crystal  space group  system  functional  remark  result  experimental value
HfZrSe3Te  P3m1  -  rev-vdW-DF2  -  cell volume per atom 26.5 Å³/atom  -
Ga2 La3  I4/mmm, no. 139  +1.5% (001) biaxial strain  DFT-r2SCAN  without LO-TO splitting  highest optical phonon frequency at Γ 122 1/cm  -
Be1 Ca1 S4 Zn2  P3m1, no. 156  -  DFT-PBEsol  -  average high-frequency dielectric constant 5.412; n$_{∞}$ (orientational average) 2.326; birefringence (n$_{e}$ − n$_{o}$) -0.012  -
Cl1 Cu2 I3 Zn1  Cm, no. 8  -  PET-OMat-S+D3(BJ) (machine-learned potential)  -  aggregate shear-wave velocity V$_{S}$ 1.544 km s⁻¹; Debye temperature from elastic constants 170.1 K  -
Co2 Fe1 Mn1 Ni6  Pm, no. 6  -  DFT-r2SCAN  -  average distance between Fe and its 12 nearest neighbours 2.505 angstrom; average distance between Mn and its 12 nearest neighbours 2.510 angstrom  -
P1 Se4 Zn2  I$\bar{4}$2m, no. 121  -  DFT-HSE06  doubtful: it includes the strain energy of another functional's geometry  ΔE$_{f}$ -0.34 eV/atom  -
Cd1 Hg1 Se3 Zn1  Cm, no. 8  -  rVV10  doubtful: it includes the strain energy of another functional's geometry  enthalpy of mixing ΔH$_{mix}$ from the P3m1 end members Hg$_{2}$ZnSe$_{3}$ and Cd$_{2}$ZnSe$_{3}$ 1.823 meV/atom  -
Al1 Mn1 Sn1  Pnma, no. 62  +1.6% (001) biaxial strain  DFT-PBEsol  -  softest optical mode frequency at q = 0 (negative if unstable) 94.56 1/cm  -
Fr2RbK3H6  Cm  -  DFT-r2SCAN  -  static ε$_{r}$ 8.9  -
Mg1 Se3 Zn2  Cmc2$_{1}$, no. 36  -  PET-OMat-S (machine-learned potential)  -  ΔE$_{f}$ -0.88 eV/atom  -
VO  R-3m  -  vdW-DF2  -  cell volume per atom 9.6 Å³/atom  VO (Fm-3m): volume = 8.74 Å³/atom (diffraction)
Ga2 In1 N3  Imm2, no. 44  -1% (100) biaxial strain  DFT-PBEsol  -  length of lattice vector a 3.300 angstrom; lattice parameter b 9.780 angstrom; cell parameter along the c axis 4.622 angstrom; density 6.597 g/cm^3; mean distance to the closest neighbouring atom 1.965 angstrom; minimum distance from In to its nearest neighbors 2.118 angstrom  -